Computed values

compound & space group & theory & volume per atom [Å³ per atom] & experiment \\
\hline
TiSe & Pnma, no. 62 & DFT (PBEsol) & 16.8 & volume 17.56 Å³/atom (diffraction) \\
Ga4SbAs3 & P-43m & PET-OMAD-S (machine-learned potential) & 24.1 & - \\
Co₈FeSe₈ & Fm-3m, no. 225 & DFT (PBEsol) & 15.3 & - \\
CdIrTh & P-62m, no. 189 & DFT (r2SCAN) & 22.4 & - \\
ordered CdTe₀.₇₅Se₀.₂₅ & P-43m, no. 215 & PET-MAD-S 1.6+D3(BJ) (machine-learned potential) & 33.0 & - \\
ordered InP₀.₇₅As₀.₂₅ & Cm, no. 8 & PET-MAD-S 1.6 (machine-learned potential) & 26.4 & - \\
W₅Ti & Cmmm, no. 65 & PET-MAD-S 1.6 (machine-learned potential) & 16.0 & - \\
Nb₂TaCN₂ & Immm, no. 71 & DFT-LDA & 10.5 & - \\
Si3C & R3m & WC & 14.5 & - \\
Sc2GaAlO6 & R3 & MACE-MPA-0+D3(BJ) (machine-learned potential) & 10.4 & - \\
TiAs & P6₃/mmc, no. 194 & PET-OMat-S (machine-learned potential) & 17.5 & - \\
ordered AlSb₀.₇₅As₀.₂₅ & P-43m, no. 215 & PET-OMat-S (machine-learned potential) & 28.5 & - \\
ordered Mg₀.₅Hg₀.₅SiO₃ & R3, no. 146 & DFT (PBEsol) & 9.9 & - \\
alpha-ZrSi & Pnma & DFT (PBE) & 17.8 & volume 17.41 Å³/atom (diffraction) \\
ordered Cd₀.₇₅Zn₀.₂₅S & Cm, no. 8 & Stillinger-Weber (force field) & 23.5 & - \\
Ni2Cu5 & C2/m & DFT-LDA & 10.6 & - \\
diamond cubic Si & - & DFT-LDA & 20.0 & volume 20.02 Å³/atom (300 K, diffraction) \\
greenockite (CdS) & - & Stillinger-Weber (force field) & 24.8 & volume 25.12 Å³/atom (diffraction) \\
ordered GaTe₀.₅Se₀.₅ & R3m, no. 160 & DFT-LDA & 26.5 & - \\
Si₄GeC₃ & Pm, no. 6 & GFN1-xTB (tight binding) & 14.2 & - \\
4H-Au & P63/mmc & DFT-LDA & 16.6 & Au (Fm-3m): volume 16.88 Å³/atom (293 K, diffraction) \\
Al₂InAs₃ & I-4m2, no. 119 & PET-OMat-S (machine-learned potential) & 25.4 & - \\
Ti₅CN₄ & Immm, no. 71 & DFT (PBE) & 9.7 & - \\
As₂Se₃ & C2/m, no. 12 & PBE+D3(BJ) & 22.9 & volume 23.13 Å³/atom (diffraction) \\